Calculated properties

Formula  Space group  System  Theory  Result  experimental value
Pb2ZnBeP2As2  P1  -  optPBE-vdW  average volume per atom 25 Å3/atom  -
Ca2Pd4SiGeP2  Amm2  -  SevenNet-0 (machine-learned potential)  Voigt–Reuss–Hill shear modulus 21.96 GPa; modulus of elasticity (Hill average) 61.19 GPa; Poisson's ratio (Voigt–Reuss–Hill average) 0.393; isotropic aggregate V_P 4.466 km s⁻¹; shear sound speed (polycrystalline) 1.873 km s⁻¹; Debye temperature Θ_D from the average sound velocity 241.8 K  -
PtCd2In  P4/mmm  -  MACE-MPA-0 (machine-learned potential)  heat of formation -0.1 eV atom⁻¹  -
AgZnZr  P4/nmm  -  PBEsol  ρ(300 K) 31 μΩ cm  -
PtCoNi2Si2  P4mm  on the lattice of PtPdNi2Si2  SCAN  net spin moment 0.1 μB/atom  -
clausthalite (PbSe)  -  -3.6% uniaxial strain along [111]  LDA  average volume per atom 27 Å3/atom  unstrained PbSe (Fm-3m): volume = 28.67 Å³/atom (298 K, diffraction)
Cs3La3Te5S  Cm  -  PBEsol  low-frequency dielectric constant 13  -
In2GaAsSb2  P3m1  -0.75% biaxial strain in the (0001) plane  SevenNet-0+D3(BJ) (machine-learned potential)  average volume per atom 30 Å3/atom  -